First-principles data

We ran DFT (PBEsol) on wurtzite-derived ZnSiN₂ (uniaxially strained by -1% along [010]) and found that its unit-cell parameter a is 5.258 angstrom, its b is 6.179 angstrom, its lattice constant c is 5.038 angstrom, its calculated density is 4.930 g/cm^3, its mean nearest-neighbour distance is 1.811 angstrom and its shortest bond length from N to its first coordination sphere is 1.739 angstrom. Experimentally, ZnSiN2 (Pna21) has a = 5.246, b = 6.28, c = 5.022 Å (powder XRD, on the paper's own axes).
We ran DFT (PBEsol) on NaMnSb (space group P4/nmm, no. 129) (uniaxially strained by -2% along [110]) and found that its unit-cell parameter a is 4.281 angstrom, its lattice constant c is 7.455 angstrom, its calculated density is 4.855 g/cm^3, its mean nearest-neighbour distance is 2.836 angstrom, its shortest bond length from Sb to its first coordination sphere is 2.681 angstrom and its maximum distance from Sb to its first-shell neighbors is 2.681 angstrom. Measurements on unstrained NaMnSb (Cu2Sb type, P4/nmm) find a density of 4.39 g/cm³ (measured density). Measurements on unstrained NaMnSb (P4/nmm) find a = 4.447 Å (powder, 24 K, neutron diffraction).
We ran DFT (PBE) on Si4GeC3 (space group Cm) and found that its shortest bond length from Si to its first coordination sphere is 1.902 angstrom and its maximum distance from Si to its first-shell neighbors is 2.119 angstrom.
We ran DFT-LDA on L12 Ni3Fe (space group Pm-3m) (-3% biaxial strain in the (001) plane) and found that its calculated Eg is 0.0 eV.
We ran DFT-LDA on vaterite CaCO₃ (Ama2 model) and found that its average volume per atom is 11 Å^3/atom. Measurements on it find a volume of 12.22 Å³/atom (diffraction).
When HfZrGe₂O₈ (space group Pmm2, no. 25) (pressurized to 7.5 GPa) is calculated with DFT (PBEsol), the average volume per atom is 10 Å^3/atom.
When BaPbSr₂Hf₄O₁₂ (space group I4/mmm, no. 139) (+1% biaxial strain parallel to (001), zero out-of-plane strain) is calculated with r2SCAN meta-GGA, the strain energy is 3.548 meV/atom and the average in-plane stress (σxx + σyy)/2 (tensile > 0) is 4.260 GPa.
When WNbS2Se2 (space group P3m1) is calculated with rev-vdW-DF2, the mean density of states in a window of roughly ±0.2 eV centred on EF is 0.474 states/eV per atom.
When NaLaHfSnO₆ (space group I-4, no. 82) (uniaxially strained by +0.8% along [110]) is calculated with r2SCAN meta-GGA, the strain averaged over the two transverse directions is -0.169 %.
When SnWO5 (space group I4mm) is calculated with LAK, the calculated Eg is 2.6 eV.
When SrCaCu₂Se₄ (space group P4/mmm, no. 123) ((100)-plane biaxial strain: -1.5%) is calculated with MACE-MPA-0 (machine-learned potential), the average volume per atom is 24 Å^3/atom.
We ran DFT (PBE) on Hf₂Zr₂C₃N (space group R3m, no. 160) (uniaxially strained by -0.75% along [0001]) and found that its average volume per atom is 13 Å^3/atom.
We ran DFT (PBEsol) on Mg2Cd3Zn3O8 (space group P3m1) (-2.4% uniaxial strain along [0001]) and found that its average volume per atom is 13 Å^3/atom.
We ran HSE06@PBE on Ba3Zr2SnO9 (space group P4/mmm) (at 4 GPa) and found that its calculated Eg is 4.5 eV.
When MgCdSn2O6 (space group R3) is calculated with r2SCAN meta-GGA, the hole effective mass (harmonic mean over directions) is 2.369 m_0.
When 2H-WSe₂ ((0001)-plane biaxial strain: +1%) is calculated with PBE+D3(BJ), the frequency of the lowest Γ-point optical mode (negative values denote imaginary frequencies) is 26.18 cm-1.